Relaxed structures from a DFT study of Co on Sr's site in SrTiO3 (Pm-3m)

They can include metastable forms and reference structures, such as a clean host or a free molecule. Learned potentials proposed many of the starting structures, and made any amorphous part.

A periodic cell (1 Co, 36 O, 11 Sr and 12 Ti atoms, charge +2, net moment 5 μB), relaxed in DD-RSH-CAM with forces of up to 0.15 eV/Å left:
60
Lattice="3.9067 7.8133 3.9067 3.9067 3.9067 -7.8133 -3.9067 7.8133 -3.9067" pbc="T T T"
O 2.004 7.787 -9.677
Ti 2.017 13.752 -9.629
O 2.004 9.947 -7.938
Sr 0.003 11.721 -7.88
O 1.775 13.504 -7.878
Sr 3.858 7.953 -7.803
Sr 3.942 15.628 -7.773
O 3.874 5.757 -6.294
Ti -1.866 9.798 -6.06
O 1.958 7.775 -6.014
O -0.047 9.718 -6.039
O 3.886 13.668 -6.016
O 1.901 15.566 -6.004
Ti 1.971 5.871 -5.909
O 3.865 9.762 -5.854
O -0.054 5.87 -5.778
O 5.795 7.765 -5.822
Ti 2.01 9.824 -5.822
O 1.922 11.702 -5.784
O -0.038 13.62 -5.795
Ti 5.814 13.605 -5.755
Ti 1.958 13.722 -5.788
O 3.858 17.483 -5.783
O -2.061 7.82 -5.505
Sr 0.011 3.948 -3.958
O 2.092 5.901 -4.005
O 1.844 9.671 -3.969
Sr 0.149 7.742 -3.925
Sr 3.892 7.867 -3.883
Co -3.21 8.539 -3.928
O 5.851 9.758 -3.949
O -1.769 9.923 -3.939
Sr 3.877 11.704 -3.873
Sr 0.095 11.774 -3.894
O 5.545 13.593 -3.947
O 2.003 13.796 -3.922
Sr 3.946 15.605 -3.939
O -2.145 7.876 -2.52
O 1.857 3.837 -2.056
O -0.04 5.913 -2.097
O 3.859 9.739 -2.078
Ti 5.928 9.826 -2.07
O 1.924 11.684 -2.073
O -0.045 13.605 -2.083
Ti -1.933 5.79 -1.991
Ti 1.992 5.887 -1.926
O 1.953 7.781 -1.929
O -0.062 9.707 -1.853
Ti 2.031 9.777 -1.892
O 5.778 11.657 -1.876
Ti 1.953 13.668 -1.846
O 0.02 1.764 -1.448
O 1.867 5.785 -0.054
Sr 0.041 7.791 0.038
Sr 3.889 7.774 -0.006
O 5.676 9.598 -0.008
O 2.115 9.812 0
O 1.88 13.396 -0.036
O 1.893 7.787 1.823
Ti 2.023 5.908 1.984

A periodic cell (1 Co, 36 O, 11 Sr and 12 Ti atoms, charge +1), relaxed in DD-RSH-CAM with forces of up to 0.16 eV/Å left:
60
Lattice="3.9067 7.8133 3.9067 3.9067 3.9067 -7.8133 -3.9067 7.8133 -3.9067" pbc="T T T"
O 2 7.768 -9.667
O 2.008 9.957 -7.928
Sr 0.009 11.724 -7.899
O 1.775 13.506 -7.911
Sr 3.923 15.612 -7.765
O 3.898 5.681 -6.369
O 1.996 7.783 -6.03
O -0.046 9.707 -6.018
Ti -1.877 9.833 -5.985
O 3.864 13.662 -6.013
O 1.897 15.573 -6.004
Ti 1.959 5.846 -5.931
Ti 2.01 9.79 -5.854
O 3.865 9.769 -5.856
O -0.062 5.904 -5.762
O 5.789 7.766 -5.796
O 1.92 11.707 -5.772
Ti 5.869 13.635 -5.756
Ti 1.958 13.702 -5.8
O 3.847 17.477 -5.767
O -2.137 7.815 -5.404
O 2.123 5.927 -4.022
O 1.861 9.671 -3.967
Sr 3.956 15.618 -3.955
Sr 0.078 7.826 -3.928
Sr 3.903 7.859 -3.89
Co -3.11 8.61 -3.925
O 5.842 9.77 -3.931
O -1.838 9.872 -3.938
Sr 0.051 11.74 -3.908
Sr 3.878 11.7 -3.896
O 5.532 13.583 -3.938
O 1.996 13.816 -3.91
O -2.126 7.815 -2.465
O 1.884 3.868 -2.112
O -0.036 5.913 -2.11
O 3.865 9.73 -2.066
Ti 5.915 9.805 -2.051
O 1.937 11.686 -2.083
O -0.047 13.577 -2.081
Ti -1.942 5.859 -2.008
O 3.871 5.826 -1.893
Ti 1.988 5.897 -1.95
O 1.954 7.789 -1.929
Ti -1.871 9.84 -1.884
Ti 2.03 9.781 -1.907
O 5.757 11.667 -1.851
O -0.029 9.726 -1.84
Ti 1.93 13.67 -1.839
O -0.003 1.785 -1.488
O 1.87 5.769 -0.063
Sr 0.027 3.974 -0.009
Sr 0.048 7.806 0.04
Sr 3.891 7.787 0.017
O 5.679 9.58 0.039
O 2.109 9.815 0.007
Sr 3.91 11.759 -0.047
O 1.874 13.361 -0.027
O 1.888 7.774 1.821
Ti 2.02 5.92 1.984

A periodic cell (1 Co, 36 O, 11 Sr and 12 Ti atoms, charge +1, net moment 4 μB), relaxed in DD-RSH-CAM with forces of up to 0.11 eV/Å left:
60
Lattice="3.9067 7.8133 3.9067 3.9067 3.9067 -7.8133 -3.9067 7.8133 -3.9067" pbc="T T T"
O 1.956 7.764 -9.669
Sr 0.048 7.815 -7.861
O 2.021 9.926 -7.92
Sr 0.023 11.733 -7.904
O 1.768 13.516 -7.921
Sr 3.946 11.72 -7.773
Sr 3.914 15.624 -7.747
O 3.87 5.62 -6.39
O 2.007 7.762 -6.036
O -0.04 9.676 -6.029
Ti -1.86 9.864 -5.972
O 3.848 13.649 -6.03
O 1.908 15.576 -6.001
Ti 1.934 5.862 -5.915
O -0.066 5.926 -5.758
O 5.759 7.766 -5.796
Ti 2.014 9.799 -5.843
O 3.869 9.774 -5.848
O 1.906 11.695 -5.788
Ti 1.967 13.714 -5.8
Ti 5.875 13.659 -5.757
O 3.842 17.506 -5.766
O -2.197 7.794 -5.407
O 2.119 5.929 -4.034
O 1.856 9.664 -3.978
O 5.527 13.573 -3.95
Sr 0.003 3.93 -3.925
Sr 0.085 7.826 -3.916
Sr 3.915 7.853 -3.882
Co -3.165 8.547 -3.93
O 5.849 9.781 -3.931
O -1.793 9.913 -3.944
Sr 0.052 11.745 -3.912
Sr 3.889 11.698 -3.895
O 2.001 13.815 -3.918
O -2.061 7.781 -2.378
O 1.922 3.878 -2.136
O -0.027 5.866 -2.112
O 3.863 9.716 -2.065
O 1.956 11.691 -2.1
O -0.049 13.555 -2.08
Ti -1.922 5.873 -1.983
Ti 5.917 9.817 -2.029
O 3.87 5.838 -1.898
Ti 2.002 5.906 -1.935
O 1.927 7.79 -1.933
Ti 2.036 9.781 -1.892
Ti -1.843 9.853 -1.895
O -0.022 9.753 -1.837
O 5.73 11.661 -1.844
Ti 1.934 13.636 -1.835
O -0.033 1.857 -1.594
O 1.868 5.766 -0.068
Sr 0.026 3.987 -0.003
Sr 3.902 7.795 0.042
O 5.69 9.577 0.037
O 2.089 9.82 -0.015
O 1.871 13.362 -0.028
O 1.903 7.771 1.815
Ti 2.022 5.925 1.998

A periodic cell (1 Co, 36 O, 11 Sr and 12 Ti atoms, net moment 3 μB), relaxed in DD-RSH-CAM with forces of up to 0.15 eV/Å left:
60
Lattice="3.9067 7.8133 3.9067 3.9067 3.9067 -7.8133 -3.9067 7.8133 -3.9067" pbc="T T T"
O 1.675 11.693 -9.872
Ti 1.939 9.801 -9.755
Ti 2.01 13.75 -9.696
O 2.244 5.767 -7.857
O -1.849 9.79 -7.881
Sr -0.002 7.847 -7.813
Sr 3.925 7.878 -7.792
O 1.839 9.777 -7.847
O 2.08 13.655 -7.85
Sr 0.002 11.728 -7.746
Co 3.907 4.529 -7.142
O 2.209 3.883 -5.988
O 3.871 9.683 -5.959
O 3.901 17.358 -5.954
O 1.832 7.788 -5.912
O 1.995 11.7 -5.894
O 5.754 11.683 -5.937
O 1.861 15.591 -5.883
Ti 1.893 5.927 -5.786
Ti -1.981 9.741 -5.828
Ti 1.984 9.806 -5.831
Ti 5.914 9.831 -5.798
Ti 2.012 13.698 -5.802
O 3.895 5.976 -5.711
O -0.062 9.838 -5.746
O 3.914 13.721 -5.746
O -2.259 9.65 -3.956
O 5.752 9.679 -3.963
O 2.025 9.753 -3.95
O 1.864 13.635 -3.955
Sr -0.004 3.896 -3.872
O 1.815 5.819 -3.95
Sr -0.05 7.835 -3.879
Sr 3.922 7.835 -3.866
Sr 0.039 11.746 -3.896
Sr 3.96 11.719 -3.895
O 3.874 5.775 -2.063
O -0.059 9.651 -2.112
O 3.949 13.542 -2.111
O 2.069 15.588 -2.064
O -1.86 3.864 -1.958
O 2.03 7.806 -1.999
Ti 5.957 9.788 -1.953
O -1.878 11.682 -2.032
O 1.86 11.689 -2.001
O 0.003 13.683 -1.96
O 1.838 3.896 -1.945
Ti 1.977 5.865 -1.904
O -0.056 5.99 -1.889
Ti 2.011 9.783 -1.939
O 3.905 9.868 -1.91
Ti 1.915 13.7 -1.906
O 1.829 9.752 -0.062
O 2.08 13.593 -0.058
O 2.001 5.86 -0.048
Sr 0.048 7.824 0.033
Sr 3.941 7.808 -0.014
Sr 0.063 11.725 0.023
O 3.898 9.692 1.678
Ti 2.054 9.763 1.986

A periodic cell (1 Co, 36 O, 11 Sr and 12 Ti atoms, charge -1, net moment 4 μB), relaxed in DD-RSH-CAM with forces of up to 0.13 eV/Å left:
60
Lattice="3.9067 7.8133 3.9067 3.9067 3.9067 -7.8133 -3.9067 7.8133 -3.9067" pbc="T T T"
O 1.636 11.673 -9.868
Ti 1.932 9.806 -9.764
Ti 2.006 13.761 -9.695
O 2.247 5.788 -7.86
O -1.846 9.8 -7.875
O 1.831 9.798 -7.85
Sr -0.002 7.853 -7.813
O 2.123 13.664 -7.849
Sr 0.01 11.715 -7.741
Co 3.926 4.574 -7.132
O 2.254 3.826 -5.999
O 3.871 9.675 -5.96
O -0.033 13.567 -5.975
O 1.784 7.882 -5.919
O 2.018 11.728 -5.901
O 5.731 11.695 -5.914
O 1.821 15.58 -5.869
O 3.91 17.287 -5.94
Ti 1.938 5.889 -5.814
Ti -1.978 9.733 -5.832
Ti 1.994 9.755 -5.839
Ti 2.01 13.673 -5.799
O 3.969 6.033 -5.69
O -0.084 9.884 -5.734
O 3.92 13.75 -5.715
O -2.274 9.646 -3.962
O 5.746 9.659 -3.958
O 1.832 13.637 -3.951
Sr -0.002 3.891 -3.868
O 1.81 5.784 -3.889
Sr -0.011 7.811 -3.91
Sr 3.928 7.838 -3.865
O 2.038 9.775 -3.941
Sr 0.039 11.75 -3.909
Sr 3.962 11.7 -3.91
O -0.05 9.594 -2.138
O 3.829 13.523 -2.117
O 2.071 15.603 -2.059
O -1.83 3.86 -1.959
O 2.059 7.804 -2.002
Ti 5.96 9.773 -1.966
O -1.82 11.686 -2.046
O 1.796 11.681 -1.991
O -0.022 13.719 -1.96
O 1.796 3.898 -1.922
Ti 1.971 5.858 -1.939
O -0.062 6.02 -1.878
Ti 1.99 9.782 -1.943
O 3.898 9.898 -1.898
Ti 1.981 13.691 -1.914
O 1.806 9.748 -0.058
Sr 0.029 3.979 0.02
O 1.997 5.872 -0.032
Sr 0.048 7.811 0.035
Sr 3.942 7.795 -0.013
Sr 0.056 11.733 0.001
O 2.061 13.595 -0.044
O 3.892 9.68 1.659
Ti 2.051 5.938 1.996
Ti 2.051 9.771 1.981

A periodic cell (1 Co, 36 O, 11 Sr and 12 Ti atoms, charge +1, net moment 2 μB), relaxed in DD-RSH-CAM with forces of up to 0.14 eV/Å left:
60
Lattice="3.9067 7.8133 3.9067 3.9067 3.9067 -7.8133 -3.9067 7.8133 -3.9067" pbc="T T T"
O 2.001 7.769 -9.666
O 2.021 9.948 -7.928
Sr 0.013 11.73 -7.913
O 1.774 13.512 -7.927
Sr 3.939 11.713 -7.776
Sr 3.898 15.61 -7.772
O 3.883 5.677 -6.364
O 1.995 7.779 -6.036
O -0.024 9.704 -6.042
O 3.869 13.667 -6.028
O 1.902 15.574 -6
Ti 1.922 5.854 -5.914
Ti 2.013 9.79 -5.853
O 3.874 9.765 -5.853
Ti -1.854 9.852 -5.937
O -0.06 5.908 -5.759
O 5.779 7.78 -5.788
O 1.926 11.708 -5.788
Ti 5.829 13.627 -5.757
Ti 1.947 13.703 -5.814
O 3.848 17.474 -5.762
O -2.137 7.804 -5.445
O 2.118 5.936 -4.027
O 1.861 9.672 -3.972
Sr 0.008 3.933 -3.94
Sr 0.065 7.834 -3.921
Sr 3.908 7.851 -3.885
Co -3.175 8.537 -3.932
O 5.847 9.78 -3.929
O -1.72 9.954 -3.942
Sr 3.873 11.688 -3.896
Sr 0.063 11.752 -3.914
O 5.518 13.579 -3.94
O 2.001 13.807 -3.915
Sr 3.933 15.62 -3.949
O -2.131 7.804 -2.437
O 1.883 3.885 -2.125
O -0.033 5.914 -2.113
O 3.867 9.729 -2.062
O 1.946 11.687 -2.086
O -0.046 13.576 -2.077
Ti -1.939 5.827 -1.991
Ti 5.911 9.807 -2.028
O 3.877 5.826 -1.902
Ti 1.987 5.901 -1.944
O 1.949 7.795 -1.926
Ti 2.029 9.769 -1.895
Ti -1.855 9.856 -1.931
O -0.016 9.724 -1.822
O 5.753 11.666 -1.848
Ti 1.925 13.637 -1.843
O -0.017 1.789 -1.504
O 1.871 5.772 -0.069
Sr 0.033 3.971 -0.004
Sr 3.909 7.795 0.04
O 5.684 9.588 0.047
O 2.116 9.815 0.007
O 1.864 13.36 -0.026
O 1.885 7.777 1.818
Ti 2.016 5.919 1.998

A periodic cell (1 Co, 36 O, 11 Sr and 12 Ti atoms, charge +2, net moment 3 μB), relaxed in DD-RSH-CAM with forces of up to 0.11 eV/Å left:
60
Lattice="3.9067 7.8133 3.9067 3.9067 3.9067 -7.8133 -3.9067 7.8133 -3.9067" pbc="T T T"
O 2.028 7.79 -9.672
O 2.009 9.941 -7.93
Sr 0.029 11.736 -7.877
O 1.832 13.51 -7.916
Sr 3.947 11.706 -7.769
Sr 3.904 15.613 -7.754
O 3.904 5.757 -6.227
O 2.033 7.737 -6.021
O -0.007 9.727 -6.048
Ti -1.827 9.872 -5.991
O 3.9 13.679 -6.008
O 1.897 15.566 -5.986
Ti 1.792 5.855 -5.863
O 3.887 9.751 -5.869
O 1.914 3.87 -5.765
O -0.048 5.876 -5.755
O 5.794 7.765 -5.814
Ti 2.019 9.812 -5.84
Ti 5.893 9.813 -5.819
O 1.954 11.692 -5.802
O -0.02 13.612 -5.832
Ti 1.928 13.715 -5.805
O 3.853 17.436 -5.762
Ti 5.8 13.594 -5.739
O -2.056 7.782 -5.551
Co -3.123 8.513 -4.057
O 2.058 5.926 -3.983
O 1.876 9.67 -3.984
O -1.769 9.896 -3.961
Sr 0.084 7.844 -3.906
Sr 3.898 7.853 -3.884
O 5.849 9.764 -3.935
Sr 3.856 11.69 -3.894
Sr 0.051 11.75 -3.92
O 5.552 13.579 -3.931
O 2.001 13.772 -3.927
Sr 3.902 15.608 -3.935
O -2.328 7.896 -2.447
O 1.865 3.881 -2.11
O -0.055 5.965 -2.09
O 3.884 9.761 -2.061
O 1.927 11.683 -2.071
O -0.045 13.59 -2.073
Ti -1.964 5.768 -1.967
Ti 1.977 5.922 -1.952
Ti 5.922 9.819 -2.033
O 1.986 7.796 -1.93
O -0.007 9.678 -1.862
Ti -1.811 9.847 -1.9
Ti 2.049 9.781 -1.878
Ti 1.862 13.646 -1.846
O 0.001 1.747 -1.507
O 1.883 5.781 -0.067
Sr 0.037 4.015 -0.049
Sr 3.906 7.803 0.034
O 5.695 9.614 0.022
O 2.113 9.814 0.001
Sr 3.897 11.739 -0.014
O 1.859 13.413 -0.03
O 1.881 7.774 1.831

A periodic cell (36 O, 12 Sr and 12 Ti atoms), relaxed in DD-RSH-CAM with forces of up to 0.14 eV/Å left:
60
Lattice="3.9067 7.8133 3.9067 3.9067 3.9067 -7.8133 -3.9067 7.8133 -3.9067" pbc="T T T"
O 0.006 9.794 -9.733
O 1.999 9.771 -7.813
Sr -0.007 11.688 -7.843
O 1.922 13.675 -7.81
Ti 1.952 5.814 -5.902
O 3.911 5.827 -5.9
O 1.989 7.823 -5.86
O 5.839 7.814 -5.856
Ti -1.974 9.736 -5.9
O 0.015 9.74 -5.901
Ti 1.936 9.723 -5.89
O 1.938 11.735 -5.862
Ti 1.935 13.631 -5.904
O 3.923 13.649 -5.897
O 1.994 15.638 -5.856
O 5.841 15.623 -5.861
O 0.003 5.891 -5.822
O 3.92 9.797 -5.828
O 0.012 13.703 -5.827
O 1.994 5.861 -3.9
Sr -0.008 7.789 -3.938
Sr 3.9 7.785 -3.943
O -1.913 9.767 -3.903
O 1.928 9.768 -3.909
O 5.902 9.765 -3.896
Sr -0.004 11.691 -3.936
Sr 3.9 11.69 -3.938
O 1.995 13.679 -3.901
O 5.831 13.67 -3.902
Sr 3.903 15.6 -3.937
O 1.996 3.914 -1.95
Ti -1.968 5.846 -1.991
O 0.01 5.828 -1.986
Ti 1.938 5.829 -1.999
O -1.918 7.811 -1.952
O 1.929 7.82 -1.952
Ti 1.957 9.733 -1.98
O 3.912 9.739 -1.992
Ti 5.859 9.721 -1.996
Ti -1.948 9.752 -1.995
O 1.987 11.727 -1.951
O 0.011 13.641 -1.983
Ti 1.95 13.641 -2
O 0.017 1.981 -1.924
O 0.005 9.793 -1.926
O 5.837 11.73 -1.947
O 1.932 15.636 -1.948
Sr -0.011 3.891 -0.03
O 1.932 5.862 0.007
Sr -0.009 7.79 -0.029
Sr 3.901 7.785 -0.032
O 1.995 9.768 0.001
O 5.833 9.77 0.005
Sr -0.003 11.699 -0.038
Sr 3.902 11.697 -0.033
O 1.923 13.668 0.007
Sr -0.006 15.601 -0.041
Ti 1.942 5.848 1.909
Ti 1.938 9.755 1.922
O 1.993 7.819 1.952

A periodic cell (1 Co, 36 O, 11 Sr and 12 Ti atoms, charge +3, net moment 2 μB), relaxed in HSE06:
60
Lattice="3.9067 7.8133 3.9067 3.9067 3.9067 -7.8133 -3.9067 7.8133 -3.9067" pbc="T T T"
Ti 1.875 9.864 -9.638
O -0.003 9.862 -9.496
Sr 3.825 15.557 -7.862
O 1.829 5.997 -7.801
Sr 3.818 7.8 -7.816
O 2.084 9.777 -7.827
Sr -0.044 11.776 -7.823
Sr 3.853 11.78 -7.848
O 1.899 13.704 -7.813
Ti 2.036 5.795 -5.952
Ti 5.679 9.671 -6.017
Ti 1.878 13.624 -5.951
O 2.048 15.703 -5.96
O 5.712 15.686 -6.003
O 3.893 5.845 -5.882
O -0.048 9.625 -5.934
O 1.804 11.767 -5.873
O 3.962 13.52 -5.933
O 2.059 7.896 -5.832
O 5.714 7.859 -5.838
Ti 1.839 9.719 -5.809
Ti -2.083 9.911 -5.815
O -0.098 6.08 -5.716
O 3.923 9.973 -5.705
O 6.326 9.959 -3.975
Sr -0.033 11.71 -3.976
Sr 3.905 15.644 -3.958
O 2.015 5.915 -3.903
Sr 3.862 7.777 -3.917
Sr -0.029 7.862 -3.897
O 1.828 9.848 -3.905
O -1.864 9.886 -3.906
Sr 3.992 11.726 -3.927
O 2.029 13.787 -3.9
O -0.073 5.808 -2.18
Ti 1.856 5.897 -2.08
O 3.93 9.727 -2.128
O -0.065 13.59 -2.117
Ti 2.048 13.596 -2.091
O 2.051 3.939 -1.993
O 1.855 7.853 -1.99
Ti -1.996 9.72 -2.033
Ti 1.932 9.743 -1.984
O -0.003 2.261 -1.918
O 3.892 5.983 -1.897
O -1.836 7.856 -1.897
Ti 5.894 9.743 -1.879
O -0.006 9.882 -1.902
O 2.027 11.787 -1.88
O 5.707 11.785 -1.878
O 1.375 15.569 -1.65
Co -0.178 14.842 -0.855
Sr 3.845 7.82 -0.125
O 1.357 14.032 -0.116
O 1.752 5.901 -0.027
O 2.038 9.704 -0.001
O 5.728 9.665 0.029
Sr 3.906 11.704 -0.041
Ti 1.926 9.891 1.909
O 2.416 7.796 2.077

A periodic cell (1 Co, 36 O, 11 Sr and 12 Ti atoms, charge +2, net moment 5 μB), relaxed in HSE06:
60
Lattice="3.9067 7.8133 3.9067 3.9067 3.9067 -7.8133 -3.9067 7.8133 -3.9067" pbc="T T T"
Ti 1.951 9.645 -9.76
O 2.044 7.787 -9.654
O 2.019 9.953 -7.923
Sr 0.017 11.74 -7.875
O 1.821 13.503 -7.914
Sr 3.937 11.709 -7.782
Sr 3.896 15.622 -7.766
O 3.927 5.686 -6.239
O -0.005 9.732 -6.058
O 2.035 7.736 -6.033
Ti -1.83 9.866 -5.997
O 3.897 13.694 -6.016
O 1.877 15.563 -6.006
Ti 1.827 5.852 -5.85
O 3.897 9.748 -5.857
O -0.036 5.872 -5.751
O 5.814 7.779 -5.801
Ti 2.026 9.82 -5.835
Ti 5.9 9.828 -5.81
O 1.964 11.695 -5.79
O -0.023 13.597 -5.813
Ti 1.937 13.722 -5.802
O 1.895 3.857 -5.747
Ti 5.794 13.589 -5.74
O 3.851 17.415 -5.748
O -2.044 7.792 -5.558
Co -3.162 8.546 -4.066
O 2.078 5.933 -3.984
O 1.865 9.657 -3.984
O -1.77 9.912 -3.968
Sr 0.075 7.847 -3.918
Sr 3.894 7.852 -3.892
O 5.868 9.782 -3.937
Sr 3.857 11.69 -3.878
Sr 0.055 11.752 -3.919
O 5.562 13.565 -3.934
O 2.019 13.781 -3.924
Sr 3.904 15.598 -3.913
O -2.373 7.892 -2.46
O 1.851 3.88 -2.124
O -0.064 5.988 -2.103
O 3.878 9.758 -2.076
O 1.915 11.686 -2.08
O -0.035 13.603 -2.087
Ti 5.928 9.825 -2.026
Ti 1.985 5.922 -1.937
O 1.995 7.793 -1.918
O -0.016 9.661 -1.864
Ti 2.046 9.786 -1.875
Ti -1.834 9.868 -1.899
Ti 1.869 13.658 -1.84
O -0.002 1.754 -1.536
O 1.869 5.767 -0.064
Sr 0.048 3.986 -0.021
Sr 3.908 7.798 0.031
O 5.686 9.599 0.014
O 2.112 9.83 -0.001
Sr 3.901 11.738 -0.016
O 1.856 13.412 -0.025
O 1.877 7.784 1.808

A periodic cell (1 Co, 36 O, 11 Sr and 12 Ti atoms, charge +1, net moment 4 μB), relaxed in HSE06 with forces of up to 0.16 eV/Å left:
60
Lattice="3.9067 7.8133 3.9067 3.9067 3.9067 -7.8133 -3.9067 7.8133 -3.9067" pbc="T T T"
O 1.95 7.763 -9.662
O 2.026 9.933 -7.92
Sr 0.014 11.731 -7.896
O 1.754 13.51 -7.918
Sr 3.913 15.624 -7.748
O 3.871 5.611 -6.391
O 2.02 7.759 -6.048
O -0.042 9.655 -6.033
Ti -1.868 9.855 -5.975
O 3.846 13.639 -6.046
O 1.913 15.575 -6.019
Ti 1.933 5.869 -5.906
O -0.062 5.938 -5.75
O 5.74 7.765 -5.79
Ti 2.015 9.804 -5.838
O 3.869 9.785 -5.843
O 1.882 11.694 -5.785
Ti 1.974 13.719 -5.8
Ti 5.879 13.663 -5.754
O 3.846 17.514 -5.757
O -2.208 7.796 -5.41
O 2.134 5.941 -4.035
O 1.845 9.655 -3.977
O 5.52 13.563 -3.954
Sr 3.949 15.625 -3.955
Sr 0.007 3.93 -3.911
Sr 0.081 7.83 -3.908
Sr 3.916 7.857 -3.885
Co -3.165 8.542 -3.925
O 5.861 9.795 -3.931
O -1.787 9.913 -3.945
Sr 0.054 11.74 -3.908
Sr 3.886 11.694 -3.905
O 2.011 13.828 -3.918
O -2.045 7.783 -2.371
O 1.934 3.873 -2.146
O -0.028 5.858 -2.116
O 3.862 9.709 -2.073
O 1.97 11.694 -2.11
O -0.05 13.544 -2.088
Ti -1.919 5.875 -1.98
Ti 5.923 9.821 -2.023
O 3.867 5.849 -1.888
Ti 2.001 5.904 -1.933
O 1.916 7.791 -1.922
Ti 2.037 9.778 -1.893
Ti -1.851 9.85 -1.89
O -0.026 9.766 -1.822
O 5.719 11.66 -1.836
Ti 1.935 13.634 -1.84
O -0.03 1.874 -1.604
O 1.862 5.755 -0.07
Sr 0.032 3.982 -0.002
Sr 0.04 7.817 0.04
Sr 3.905 7.789 0.041
O 5.685 9.564 0.032
O 2.099 9.834 -0.02
O 1.865 13.358 -0.032
O 1.917 7.771 1.798
Ti 2.023 5.928 2

A periodic cell (36 O, 12 Sr and 12 Ti atoms), relaxed in HSE06:
60
Lattice="3.9067 7.8133 3.9067 3.9067 3.9067 -7.8133 -3.9067 7.8133 -3.9067" pbc="T T T"
O 0.018 9.835 -9.704
O 2.033 9.769 -7.811
Sr -0.009 11.693 -7.84
O 1.907 13.673 -7.806
Ti 1.944 5.812 -5.905
O 3.919 5.79 -5.921
O 2.04 7.82 -5.859
O 5.808 7.812 -5.851
Ti -1.982 9.732 -5.905
O 0.022 9.702 -5.921
Ti 1.935 9.72 -5.892
O 1.905 11.731 -5.854
Ti 1.926 13.629 -5.902
O 3.93 13.606 -5.922
O 2.044 15.636 -5.855
O 5.811 15.623 -5.852
O 0.014 5.928 -5.797
O 3.93 9.832 -5.801
O 2.03 5.867 -3.897
Sr -0.01 7.789 -3.936
Sr 3.902 7.788 -3.943
O -1.878 9.77 -3.899
O 1.907 9.767 -3.907
O 5.935 9.77 -3.896
Sr -0.005 11.695 -3.934
Sr 3.896 11.691 -3.939
O 2.029 13.68 -3.898
O 5.812 13.669 -3.902
Sr 3.901 15.6 -3.933
Ti -1.975 5.84 -1.987
O 0.023 5.788 -2.012
Ti 1.934 5.822 -2.002
Ti -1.957 9.746 -1.999
Ti 1.944 9.727 -1.986
O 3.92 9.698 -2.016
Ti 5.85 9.719 -2.002
O 2.037 11.725 -1.952
O 0.021 13.606 -2.007
Ti 1.95 13.635 -1.996
O 0.021 2.023 -1.893
O 2.046 3.914 -1.946
O 3.929 5.934 -1.894
O -1.866 7.811 -1.95
O 1.899 7.82 -1.948
O 0.013 9.831 -1.894
O 5.805 11.727 -1.943
O 1.905 15.634 -1.942
Sr -0.009 3.89 -0.029
O 1.912 5.86 0.009
Sr -0.011 7.787 -0.025
Sr 3.899 7.787 -0.027
O 2.028 9.767 -0.001
O 5.813 9.768 0.007
Sr -0.005 11.701 -0.034
Sr 3.897 11.696 -0.032
O 1.911 13.669 0.01
Sr -0.002 15.602 -0.036
Ti 1.94 5.84 1.904
Ti 1.929 9.746 1.913
O 2.042 7.814 1.956

A periodic cell (1 Co, 36 O, 11 Sr and 12 Ti atoms, net moment 3 μB), relaxed in HSE06:
60
Lattice="3.9067 7.8133 3.9067 3.9067 3.9067 -7.8133 -3.9067 7.8133 -3.9067" pbc="T T T"
O 1.949 7.767 -9.657
O -0.062 9.686 -9.622
O 2.034 9.913 -7.873
Sr 0.019 11.731 -7.855
O 1.766 13.541 -7.873
Sr 0.033 7.802 -7.816
Sr 3.937 11.732 -7.765
Sr 3.921 15.631 -7.753
O 3.856 5.735 -6.199
O 1.963 7.798 -5.999
O -0.043 9.718 -6.024
O 3.844 13.659 -6.012
O 1.898 15.594 -5.973
Ti 1.996 5.837 -5.881
Ti -1.879 9.833 -5.927
O 5.767 7.778 -5.774
Ti 2.009 9.773 -5.825
O 3.86 9.769 -5.795
O 1.898 11.712 -5.773
Ti 1.979 13.694 -5.798
O -0.07 5.889 -5.734
Ti 5.899 13.673 -5.745
O -2.088 7.791 -5.592
O 2.088 5.942 -3.975
Sr 0.001 3.941 -3.903
Sr 0.064 7.827 -3.899
Sr 3.917 7.84 -3.868
Co -3.206 8.458 -3.911
O 1.823 9.669 -3.942
O 5.872 9.791 -3.905
O -1.778 9.897 -3.922
Sr 0.043 11.737 -3.891
Sr 3.893 11.707 -3.873
O 5.553 13.586 -3.915
O 2.015 13.788 -3.907
O -2.065 7.786 -2.252
O 1.894 3.881 -2.091
O -0.038 5.872 -2.091
O 3.856 9.726 -2.065
O 1.933 11.684 -2.066
O -0.056 13.579 -2.083
Ti -1.933 5.899 -1.959
Ti 5.917 9.799 -1.993
O 3.859 5.843 -1.863
Ti 1.988 5.903 -1.914
O 1.913 7.792 -1.898
Ti -1.884 9.844 -1.891
Ti 2.018 9.797 -1.886
O -0.038 9.747 -1.804
O 5.743 11.68 -1.824
Ti 1.961 13.698 -1.844
O -0.042 1.858 -1.637
Sr 0.026 3.971 0.019
O 1.836 5.765 -0.035
O 5.676 9.617 0.037
O 2.088 9.828 0.01
O 1.841 13.43 -0.004
Sr 3.917 7.806 0.055
O 1.878 7.778 1.827
Ti 2.026 5.933 2.011
